We ran r2SCAN+rVV10 on HgBrCl in Cmc2₁, no. 36 and found that its cell volume per atom is 29.5 Å³ per atom.
We ran time-dependent LDA on cubic perovskite KMgCl₃ and found that its main EELS peak energy (TDDFT) is 21.9 eV.
When Re3C in P63/mmc is calculated with GGA-PBEsol, the fully quasi-harmonic average linear thermal expansivity at 300 K using the PBEsol functional is 5.4 ppm/K and the PBEsol share of the thermal expansion from γ > 0 modes offset by γ < 0 modes at 300 K is 0.0 %.
When SrGa2Se4 in Cccm is calculated with r²SCAN, the ω_max(Γ) without LO-TO splitting is 292 cm^-1, the position of the strongest IR band is 213 cm^-1, the fraction of the total IR intensity in the strongest line is 36 %, the IR intensity of the strongest mode is 505 km/mol per formula unit and the volume-normalized sum of all IR mode intensities is 7.36 km/mol per Å³.
We ran DD-r2SCANH with spin-orbit coupling on Cu₂IBr in I4̄2d, no. 122 and found that its theoretical E_gap is 2.77 eV.
We ran HSE06 on Rb₂Cu₂SnTe₄ in Fmm2, no. 42 and found that its enthalpy of formation is -0.60 eV per atom.
We ran r²SCAN on Y₃Pd₄ in R3̄, no. 148 and found that its cell volume per atom is 20.6 Å³ per atom.
We ran r²SCAN on CaTe₄O₁₂ in Im3̄, no. 204 (non-spin-polarized) and found that its cell volume per atom is 13.3 Å³ per atom.
When Rb₃VO₂S₂ in Fmm2, no. 42 is calculated with r2SCAN+rVV10, the cell volume per atom is 26.1 Å³ per atom.
We ran r2SCAN+rVV10 on CdCl in P2₁/m, no. 11 and found that its cell volume per atom is 27.2 Å³ per atom.
We ran linear response in r2SCAN on Ca₃InN in Pm3̄m, no. 221 and found that its electron-phonon interaction constant λ is 0.30.
When sulvanite-type Cu₃TaS₄ (temperature: 300, bands: hse06, carriers: electrons, doping: 19) is calculated with r2SCAN's bands fitted to HSE06's (with spin-orbit coupling), the HSE06+SOC band gap of the bands used is 2.93 eV.
When Zn3WN4 in P63mc is calculated with DD-r2SCANH with spin-orbit coupling, the theoretical E_gap is 4.31 eV. Experiment gives Zn3WN4 (Pmn21) a band gap of 4.0 eV (powder, diffuse reflectance).
We ran r2SCAN+rVV10 on Y₄Ga₂Te₃ in P3̄m1, no. 164 and found that its volumetric mass density is 6.19 g/cm³, its energy relative to the most stable decomposition products is 29 meV/atom, its cohesive energy (E_coh) is 4.78 eV per atom and its N(EF) is 0.34 per eV per atom.
We ran HSE06 on TaCN₃ in R3̄c, no. 167 and found that its theoretical direct band gap is 1.43 eV, its volumetric mass density is 8.14 g/cm³ and its energy relative to the most stable decomposition products is 294 meV/atom.
We ran r²SCAN on hexagonal MnCoGe in P63/mmc and found that its maximum local moment m_max is 3.59 μ_B and its magnitude of the spin polarisation P at the Fermi energy is 0.0 %. In experiments on MnCoGe (P63/mmc), the ordered moment is 2.4 μB (hexagonal Ni2In-type, for Mn, NMR).